DFT results

Cr3ScMg2S8 (space group No. 166) | DFT-HSE06 | computed electronic band gap: 2.63 eV
SnMnNa2S4 (space group No. 10) | DFT-PBE | maximum on-site magnetic moment: 4.07 μ_B | magnetic polarization J: 0.00 T | absolute DOS spin polarization at EF: 0.0 % | energy change from FM to the most stable non-FM ordering: -4 meV per magnetic atom
cristobalite-type BAsO4 | DFT-r2SCAN | computed min. direct gap: 5.87 eV
GaZn2CuS4 (space group No. 31) | DFT-r2SCAN | density: 4.26 g/cm^3 | formation energy ΔEcp relative to the most competing phases: 7 meV atom⁻¹ | cohesive energy: 3.53 eV per atom
Ba11Gd4O17 (space group R-3m) | DFT-r2SCAN | average volume per atom: 18.9 Å³/atom
Co2GaAl5 (space group P-6m2) | DFT-PBE | net magnetic moment μ: 0.00 Bohr magnetons per atom
CuAgS (space group No. 62) | DFT-PBE | net magnetic moment μ: 0.00 Bohr magnetons per atom
WTl4O5 (space group No. 9) | DFT-r2SCAN | net magnetic moment μ: 0.00 Bohr magnetons per atom
Ba6NiZnSn (space group Immm) | DFT-r2SCAN | maximum on-site magnetic moment: 0.30 μ_B | magnetic polarization J: 0.02 T | absolute DOS spin polarization at EF: 3 %
Hf7O8N4 (space group No. 2) | r²SCAN+rVV10 | net magnetic moment μ: 0.00 Bohr magnetons per atom
CuGdLiBr5 (space group No. 82) | r²SCAN+rVV10 | computed electronic band gap: 1.71 eV
Mn2WV (space group No. 225) | DFT-PBE | K0: 267 GPa
CsKHgCl4 (space group Ama2) | r²SCAN+rVV10 | average volume per atom: 34.3 Å³/atom
RbAg3Te2 (space group P-1) | r²SCAN+rVV10 | G: 11.2 GPa | Young's modulus: 30.1 GPa
VF3 (space group No. 63) | r²SCAN+U | density: 3.03 g/cm^3 | formation energy ΔEcp relative to the most competing phases: 6 meV atom⁻¹ [measured: VF3 (R-3c): density 3.363 g/cm³ (292 K)]
LuIrSi (space group Pnma) | DFT-PBE | average volume per atom: 17.3 Å³/atom [measured: volume 16.97 Å³/atom (diffraction)]
RuBiSrO6 (space group No. 162) | DFT-r2SCAN | average volume per atom: 14.9 Å³/atom
ScMo2Sn6 (space group C222) | DFT-r2SCAN | net magnetic moment μ: 0.00 Bohr magnetons per atom
Cs3BiSb6 (space group R3c) | DFT-HSE06 | computed electronic band gap: 1.67 eV
monoclinic NaSbS2 (space group No. 15) | DFT-PBE | net magnetic moment μ: 0.00 Bohr magnetons per atom
α-NbBiO4 | DFT-HSE06 | computed min. direct gap: 4.42 eV [measured: NbBiO4 (P-1): band gap 3.36 eV (powder, diffuse reflectance)]
ordered BeTe0.25Se0.75 (space group No. 31) | HSEsol | net magnetic moment μ: 0.00 Bohr magnetons per atom
Ba2(SeO3)(SeO4) (space group P21/c) | r²SCANh | computed electronic band gap: 5.36 eV
LiMg(SO4)F (space group P-1) | DFT-HSE06 | computed electronic band gap: 8.22 eV